compound & symmetry & system & theory & computed band-gap energy [eV] & measured \\
\hline
Hg$_{3}$Se$_{2}$Te(010) & Cc & 13.3 Å thick film & r2SCAN & 0.5 & - \\
AgSbS$_{2}$(100) & P4mm & 8.2 Å thick film & rMS-RPBEl & 0.5 & bulk AgSbS2 (miargyrite, monoclinic, Cc): band gap 1.72 eV (powder, diffuse reflectance spectroscopy) \\
Y$_{2}$PdGa & P4/mmm & - & WC & 0.0 & - \\
YbIr & Pm-3m & (110) surface, 13.9 Å film & HSE06 & 0.0 & - \\
chalcopyrite ZnSiAs$_{2}$ & - & - & GW (G0W0@HSE06) & 1.8 & band gap 1.7 eV \\
In$_{4}$AlPSb$_{4}$(100) & Imm2 & 4.4 Å thick film & r2SCAN+SOC & 1.5 & - \\
ordered GaTe$_{0.375}$Se$_{0.625}$ & Cm & - & r2SCAN+D3(BJ) & 1.1 & - \\
Ag$_{4}$Al$_{3}$(100) & Immm & 4.6 Å thick film & LDA & 0.0 & - \\
AgGaP2S6 & C2 & - & N12-SX & 2.1 & - \\
LuCuSrSe3 & Cmcm & - & HSE06 & 1.9 & - \\
Sc2BiSbTe6 & Cm & sheet, 1 layer & HSEsol & 1.3 & - \\
Sb$_{2}$AsSe$_{2}$ & C2/m & free-standing 2D crystal, number of layers: 1 & HSE12s+SOC & 1.1 & - \\
Cs2TlSb & Imm2 & (100) surface, 9.2 Å film & HSE06 & 1.2 & - \\
V$_{2}$MoMn(110) & F$\bar{4}$3m & 4.2 Å thick film & r2SCAN & 0.0 & - \\
LaAuIn & - & (001) film, about 12 Å thick (on the ordered crystal's own axes), with Sr for the outermost La & HSE06 & 0.0 & - \\
Pb$_{3}$Sn$_{2}$S$_{3}$Te$_{2}$ & Cm & - & r2SCAN & 0.3 & - \\